GGA-PBE gives TaCrN2 in P-6m2 a density of states within about 0.4 eV of the Fermi level of 0.586 states/eV per atom, a spin polarisation near the Fermi level of 53.17 % and a largest spin moment on one atom of 0.713 μB.
rVV10 predicts that Al2 B2 N1 P3 in P-6m2 (remark: doubtful: the cell and its end members may not have kept one structure) has an energy of mixing from AlBN2 and AlBP2 in the P-6m2 structure of 6.561 meV/atom.
When undoped Bi1 I1 Se1 (Pnma) is measured, the band gap is 1.31 eV (single crystal, optical measurement). rev-vdW-DF2 predicts that a neutral Se interstitial in Bi1 I1 Se1 in Pnma (24-atom simulation cell) has a calculated widest gap near the Fermi level of 0.921 eV and a calculated gap between filled and empty levels of 0.921 eV.
SCAN predicts that Br substituting for S (next to 4 Hf and 1 Zr) in HfZrGe2S2 in P4mm (1 in 8) has a density of states within about 0.4 eV of the Fermi level of 0.227 states/eV per atom.
r2SCAN meta-GGA gives Sb at the Si position (site 4 of 4) in C5 Mo1 Si4 in P3m1 (1 out of 16) (remark: doubtful) a substitution energy of 3.3 eV.
DFT-LDA gives the (10-10) face of NiAs-type CrSb (13.5 Å thick) a mean distance to the nearest neighbour of 2.642 Å, a distance between the film's outermost nuclei of 12.38 Å and a shortest distance between two atoms of 2.632 Å.
r2SCAN meta-GGA gives a neutral Ru interstitial in LaRu2As2 in I4/mmm (25-atom cell) a largest shift of a host atom of 0.420 Å.
SevenNet-l3i5+D3(BJ) (machine-learned potential) gives an ultrathin sheet of H1 Li1 O1 in P4/nmm (3L) a cleavage energy of 0.5 J/m2.
GGA-PBEsol gives a neutral Al vacancy defect in intermetallic PtInAl in I-4m2 (+3.6% biaxial strain in the (001) plane, 24-atom supercell) a mean outward shift of the defect site's first shell of neighbours of -0.006 Å and a largest shift of a host atom of 0.153 Å.
r2SCAN meta-GGA gives SnBi in Cmce (remark: doubtful: it includes the strain energy of another functional's geometry) an energy of formation of 0.2 eV/atom.
Experiment gives bulk SnSe (orthorhombic Pnma layered) a band gap of 0.86 eV (300 K, earlier reports). GGA-PBEsol predicts that the (110) face of rock-salt SnSe in Fm-3m (4.2 Å thick) has a calculated band gap of 1.1 eV.
GGA-PBEsol predicts that a (110) slab of Ta (with a thickness of about 14 Å) has a density of states within about 0.2 eV of the Fermi level of 1.246 states/eV per atom.